Computed values

Q: What does HSE06 give for ordered InTe0.5S2.5 in #1?
A: The computed direct band gap is 2.72 eV.

Q: What does Ziman's formula (on r²SCAN's electron-phonon coupling, with PBEsol's spin-orbit correction) give for PtAu3Ga2 in Cmc21?
A: The (1/ρ)(dρ/dT) of the phonon-limited resistivity at 300 K in r2SCAN with any SOC correction is 0.340 % per K.

Task: estimate the r2SCAN result for La4PtTe3 in Cmmm.
Answer: density 7.11 g cm⁻³, energy relative to the most stable decomposition products 27 meV per atom, cohesive energy 5.20 eV atom⁻¹ and electronic density of states at the Fermi level N(E_F) 0.68 per eV per atom

Task: estimate the rev-vdW-DF2 result for Lu(OH)2Cl in P21/m.
Answer: net magnetic moment μ 0.00 μB/atom

Task: estimate the r²SCAN+U result for chalcopyrite BeGeN2.
Answer: shear modulus μ 155 GPa and Young's modulus of elasticity 373 GPa

Task: estimate the r2SCAN result for Hf2MoAl3 in #166.
Answer: phonon-limited resistivity at 300 K along the most conductive direction (r2SCAN) 22.63 μΩ·cm, maximum-to-minimum directional resistivity ratio from the r²SCAN functional 2.16, phonon contribution to the resistivity at 77 K (Ziman formula, r2SCAN meta-GGA) 5.71 μΩ·cm, phonon-limited (1/ρ)(dρ/dT) at T = 300 K from r2SCAN 0.362 % per K, r2SCAN Drude scattering time τ at 300 K 9.3 fs and r2SCAN plasma frequency 3.86 eV

Q: What does HSE06 give for MgSn2O5 in #9?
A: The computed direct band gap is 3.83 eV.

Task: estimate the r2SCAN result for a (120)-oriented Ca2InSbN4 surface in #31.
Answer: specific surface energy 0.99 J/m²

Q: What does Boltzmann equation in PET-MAD, on a structure that the potential relaxed and DFT didn't give for BeGeSbP in #9 (temperature: 300, grain: 20)?
A: The mean phonon thermal conductivity κ_ph at 300 K and 20 nm grain size from the Boltzmann transport equation with a machine-learned interatomic potential is 3.19 W/m·K.

Task: estimate the Boltzmann equation in r²SCAN result for ScGa(BO3)2 in R-3.
Answer: fractional contribution of intermode tunnelling to κ_ph at T = 300 K from the phonon Boltzmann equation in r2SCAN 2.40 %, ratio of κ_L in the most conductive direction to that in the least conductive at 300 K (Boltzmann transport, r²SCAN) 1.19, smallest principal value of the lattice thermal conductivity tensor at 300 K from the Boltzmann transport equation with r²SCAN 12.77 W/m·K, mean fractional phonon linewidth at T = 300 K from r²SCAN Boltzmann transport calculations 1.14 % and mean phonon thermal conductivity at 300 K calculated with the r2SCAN functional 14.4 W/m·K

Task: estimate the Boltzmann equation in r²SCAN+rVV10, with Cd's mass set to 65.4 result for CdMnGa4S8 in #81 (temperature: 300, mass of: Cd, mass: 65.4) (remark: without scattering by spins).
Answer: r2SCAN lattice thermal conductivity κ_lat in the b direction at 300 K from the Boltzmann transport equation with one element's mass altered 8.14 W/m·K and r²SCAN Boltzmann transport lattice thermal conductivity κ_lat along c at 300 K with an artificial mass for one element 10.83 W/m·K

Q: What does HSE06 give for Mg2ZnS3 in Cc?
A: The a-axis lattice thermal conductivity at 300 K (BTE, HSE06) is 13.42 W/m·K, the lattice thermal conductivity κ_b at 300 K from HSE06 BTE calculations is 11.60 W/m·K, the c-axis κ_l at T = 300 K obtained by solving the BTE at the HSE06 level is 13.69 W/m·K, the phonon mean free path at 50% cumulative lattice thermal conductivity at 300 K (BTE, HSE06) is 111.8 nm, the mean lattice contribution to the thermal conductivity at 300 K with all elements monoisotopic (Boltzmann equation, HSE06) is 13.27 W/m·K and the relative weight of the four-phonon channel in the scattering of phonons that carry heat, from HSE06-based Boltzmann transport at 300 K is 8.0 %.

Task: estimate the r2SCAN result for L21 Co2TiGa.
Answer: atomic volume 12.3 Å³/atom
Experiment gives it a volume of 12.47 Å³/atom (diffraction).

Task: estimate the r²SCAN+rVV10 result for a (112)-oriented Zn5In2Te8 surface in #119.
Answer: specific surface energy 0.41 J/m²

Q: What does TASK give for Mg3ZnSe4 in Pmn21?
A: The computed E_g^dir − E_g (TASK) is 0.00 eV.

Task: estimate the Boltzmann equation in r²SCAN result for ordered CdSe0.5S0.5 in #156.
Answer: fractional contribution of intermode tunnelling to κ_ph at T = 300 K from the phonon Boltzmann equation in r2SCAN 0.70 %, ratio of κ_L in the most conductive direction to that in the least conductive at 300 K (Boltzmann transport, r²SCAN) 1.01, smallest principal value of the lattice thermal conductivity tensor at 300 K from the Boltzmann transport equation with r²SCAN 8.12 W/m·K, mean fractional phonon linewidth at T = 300 K from r²SCAN Boltzmann transport calculations 2.00 % and average lattice thermal conductivity at 300 K from the Boltzmann transport equation with r2SCAN 8.19 W/m·K